Computed values

fluorite-type CoSi2 (Fm-3m, no. 225), +0.5% (001) biaxial strain by LDA → density of states within about 0.2 eV of the Fermi level 0.333 states/eV per atom, mean Fermi velocity 7.631 10⁵ m/s, energy relative to the unstrained cell 0.493 meV/atom, mean in-plane stress, positive in tension 1.206 GPa
ScYN2 (P3m1, no. 156), at the lattice parameters of ScInN2 by PBEsol → lowest optical phonon at the zone centre (negative if imaginary) 151.6 cm⁻¹, mean electronic relative permittivity 6.641, long-wavelength refractive index (mean over directions) 2.577, birefringence (extraordinary less ordinary index) 0.052
PdRu (P4/mmm, no. 123), at the lattice parameters of NiRu by PBEsol → mean distance to the nearest neighbour 2.559 Å, mean distance from the Pd site to its 12 nearest neighbours 2.564 Å
NaLaZn2Cd2P4 (Pm), +1% uniaxial strain along [010] by PBEsol → lattice constant a 6.992 Å, lattice constant b 4.199 Å, lattice constant c 7.129 Å, density 5.089 g/cm³, mean distance to the nearest neighbour 2.585 Å, shortest distance from Cd to its first shell of neighbours 2.531 Å
ordered Sn0.5Ge0.5Bi2Te4, sheet, uniaxial strain of +0.75% in the sheet plane, transverse to the shortest primitive vector by HSE06@PBE → calculated smallest direct gap 1.260 eV
Ca2CoO2Cl2 (I4/mmm, no. 139) by MACE-MPA-0 (machine-learned potential) → shear modulus (Hill average) 29.02 GPa, Young's modulus (Hill average) 74.10 GPa, elastic constant C11 127.1 GPa, elastic constant C12 67.95 GPa, elastic constant C13 35.31 GPa, elastic constant C33 48.41 GPa
SiGe (Pmm2) by GFN1-xTB (tight binding) → volume 23.1 Å³ per atom
ZrPd2NiGe4 (Pm, no. 6) by PBEsol → formation energy -0.41 eV per atom
α-NiS, +1.2% (0001) biaxial strain by LDA (remark: without LO-TO splitting) → highest zone-center phonon frequency 305 cm⁻¹ [measured: unstrained NiS (R3m): highest zone-centre phonon = 370 cm⁻¹ (Raman)]
CsCl-type MgAu by PBE → volume 18.0 Å³ per atom [measured: volume = 17.31 Å³/atom (diffraction)]
Ba2OsInO6 (Fm-3m) by MACE-MPA-0 (machine-learned potential) (remark: not the ground state) → longitudinal speed of sound in a polycrystal 5.327 km/s, transverse speed of sound in a polycrystal 2.912 km/s, elastic Debye temperature 396.0 K
PdNiGe2 (P21/m, no. 11) by LAK → density of states within about 0.2 eV of the Fermi level 0.320 states/eV per atom
NaSi (C2/c, no. 15), +0.8% (001) biaxial strain by PBEsol → longest distance from Si to its first shell of neighbours 2.484 Å, strain normal to the (001) plane -0.664 %
LaLu3S4 (Pm-3m, no. 221) by SevenNet-0 (machine-learned potential) → bulk modulus 99 GPa
ordered HgS0.5Te0.5 (P3m1, no. 156), +0.5% (0001) biaxial strain by PBEsol → volume 30.1 Å³ per atom
BaPbTiO4 (I4mm, no. 107) by PBEsol (remark: doubtful) → mean electron effective mass 0.67 electron masses